{"compound": "InAlN2", "space_group": "P-4m2", "method": "hybrid DFT (HSE06)", "calculated band gap Eg [eV]": 2.3, "measured": "Al0.5In0.5N (alloy, wurtzite, P63mc): optical gap = 2.56 eV (film, sputtered on sapphire, degenerate n-type 10^20-10^21 cm-3, Burstein-Moss shifted)"}
{"compound": "N8 Si5 Zr1", "space_group": "Pm, #6", "method": "HSE06@PBE", "calculated band gap Eg [eV]": 4.1}
{"compound": "2H-silicon carbide", "method": "HSE06@PBE", "calculated band gap Eg [eV]": 3.2, "measured": "band gap = 3.2 eV (2H)"}
{"compound": "Hf3 Mg2 O8", "space_group": "P63mc, #186", "method": "r²SCAN+rVV10", "calculated band gap Eg [eV]": 5.0}
{"compound": "zincblende zinc oxide", "system": "(111) in-plane biaxial strain of -1%", "method": "GW (G0W0 from PBE)", "calculated band gap Eg [eV]": 1.7, "measured": "unstrained ZnO (zinc blende, F-43m): band gap = 3.27 eV"}
{"compound": "Hg3S2Se", "space_group": "Imm2", "method": "r²SCAN+D3(BJ)", "calculated band gap Eg [eV]": 0.0}
{"compound": "Nb4BCS2", "space_group": "P-3m1", "method": "DFT-PBE", "calculated band gap Eg [eV]": 0.0}
{"compound": "As1 Ga1 In1 P1", "space_group": "P3m1, #156", "system": "uniaxially strained by -2% along [0001]", "method": "GW (G0W0 from PBE)", "calculated band gap Eg [eV]": 0.6}
{"compound": "marcasite-type RuSb2", "space_group": "Pnnm", "method": "hybrid DFT (HSE06)", "calculated band gap Eg [eV]": 0.5, "measured": "band gap = 0.29 eV (marcasite, single crystal, electrical resistivity)"}
{"compound": "sphalerite (zinc sulfide)", "method": "GW (G0W0 from PBE)", "calculated band gap Eg [eV]": 3.3, "measured": "band gap = 3.68 eV (zinc blende, direct, bulk)"}
{"compound": "Mo1 S1 Se1", "system": "ultrathin sheet", "method": "DFT-PBEsol", "calculated band gap Eg [eV]": 1.7}
{"compound": "ordered Cs0.5Na0.5F", "space_group": "R-3m, #166", "system": "(0001) in-plane biaxial strain of +1%", "method": "HSE06@PBE", "calculated band gap Eg [eV]": 7.5}
{"compound": "Cu2O (cuprous oxide)", "space_group": "Pn-3m, #224", "system": "2 GPa", "method": "DFT (LDA)", "calculated band gap Eg [eV]": 0.6, "measured": "Cu2O (cuprite, Pn-3m) at ambient pressure: band gap = 2.1 eV"}
{"compound": "cubic SrNbO3", "system": "uniaxially strained by -1% along [110]", "method": "DFT-PBE", "calculated band gap Eg [eV]": 0.0}
{"compound": "Ge1 Sn2 Te3", "space_group": "P-3m1, #164", "system": "uniaxially strained by +2.4% along [1-100]", "method": "RPBE", "calculated band gap Eg [eV]": 0.0}
{"compound": "Ca1 Hf2 O6 Sr1", "space_group": "P4/mmm, #123", "method": "revTPSS", "calculated band gap Eg [eV]": 3.8}
{"compound": "Tl3AsSe3", "space_group": "R3m", "system": "-2% biaxial strain in the (10-10) plane", "method": "HSE06@PBE", "calculated band gap Eg [eV]": 1.3, "measured": "unstrained Tl3AsSe3 (R3m): band gap = 1.3 eV"}
{"compound": "Al1 Ga1 In2 O6", "space_group": "R3, #146", "method": "DFT-PBE", "calculated band gap Eg [eV]": 1.9}
{"compound": "Si1 Ti2", "space_group": "Fd-3m, #227", "method": "LAK", "calculated band gap Eg [eV]": 0.0}
{"compound": "orthorhombic BaBr2", "space_group": "Pnma", "system": "at 8 GPa", "method": "HSE06@PBE", "calculated band gap Eg [eV]": 5.0}
{"compound": "Fe1 Mn1 Pt6", "space_group": "P4/mmm, #123", "method": "WC", "calculated band gap Eg [eV]": 0.0}
{"compound": "B8 N7 Sb1", "space_group": "Fmm2, #42", "method": "DFT-PBEsol", "calculated band gap Eg [eV]": 0.6}
{"compound": "α-quartz SiO2", "space_group": "P3221", "method": "PBE0@PBE", "calculated band gap Eg [eV]": 8.4, "measured": "band gap = 9.0 eV (quartz, approximate)"}
{"compound": "B2 PdAl", "space_group": "Pm-3m, #221", "method": "PW91", "calculated band gap Eg [eV]": 0.0}